DFT results

1. Bi3FeMo2O12 (C2/c): PBE+U atomic volume 14 Å3/atom
2. monoclinic CrNaSi2O6 (C2/c): HSE06+D3 calculated Eg 5.0 eV
3. BaLa2In2S7 (Pbam): r2SCANh calculated minimum direct band gap 2.35 eV
4. Co2MnGe (Fm-3m): r2SCAN+D4 atomic volume 11 Å3/atom
5. monoclinic VAlTe2O8 (P2_1/c): HSE calculated Eg 4.3 eV; vs expt.: band gap 2.9 eV (UV-vis diffuse reflectance)
6. cubic calcium titanate: HSE atomic volume 11 Å3/atom; vs expt.: CaTiO3 (Pnma): volume 11.18 Å³/atom (298 K, diffraction)
7. orthorhombic cobalt monoboride (Pnma): BEEF-vdW local spin moment on Co 0.00 Bohr magnetons
8. cubic magnesium silicide (Fm-3m), cell and ions relaxed in r2SCAN+rVV10: r²SCAN high-frequency dielectric constant ε∞ 12.7; vs expt.: electronic permittivity 13.3 (300 K, quoted from Madelung's handbook)